Simulation summary

DFT-PBE gives Ag₂ClBr [Imma] (+2.4% biaxial strain in the (001) plane) an elastic strain energy of 2.650 meV atom⁻¹ and an average in-plane stress (tensile positive) of 0.849 GPa.
TPSS gives Si₅C₃Ge₂ [R3m] an average DOS within approximately ±0.2 eV of the Fermi level of 0.208 states/eV per atom.
DFT-PBEsol predicts that nickel disilicide (NiSi₂) [Fm3̄m] has a V/N of 13.1 Å^3/atom. In the lab, it shows a volume of 13.17 Å³/atom (diffraction).
DFT (LDA) predicts that IrMo [P6̄m2] has a formation energy per atom of -0.22 eV atom⁻¹.